First-principles data

Cd₂HgSSe₃Zn [Pmm2], biaxially strained by -2.4% in the (001) plane by DFT (PBEsol) (remark: doubtful: the gap is so narrow that the bands may be crossed or inverted) → computed Eg 0.09 eV
ZrNbRe2 [P4/mmm] by PET-OMAD-S (machine-learned potential) → average volume per atom 16.6 Å^3/atom
anatase TiO2 [I41/amd] by hybrid DFT (HSE06) → computed Eg 3.62 eV [expt.: band gap 3.2 eV (anatase, bulk)]
Pb₅Si₂Sn [I-4] by DFT (r2SCAN) → mass density 7.239 g/cm3, mean nearest-neighbor separation 2.767 Å, cell parameter a 6.547 Å, c lattice constant 12.96 Å, Pb-site bond length averaged over the 4 nearest neighbours 2.861 Å
Ni₂Ta [Fd-3m] by DFT-LDA → E_f -0.27 eV atom⁻¹
B2 IrY [Pm-3m] by DFT (PBEsol) → average volume per atom 19.4 Å^3/atom [expt.: volume 19.65 Å³/atom (diffraction)]
B₂Fe₂Ga [Cmmm] by DFT-LDA (remark: doubtful: it includes the strain energy of another functional's geometry) → E_f -0.32 eV atom⁻¹
BiCs₂F₅O [I4mm] by DFT (PBEsol) → lowest zone-centre optic mode frequency (negative when imaginary) 20.08 cm^-1, orientationally averaged electronic relative permittivity εr,∞ 2.330, directionally averaged long-wavelength refractive index 1.526, refractive index difference ne − no 0.031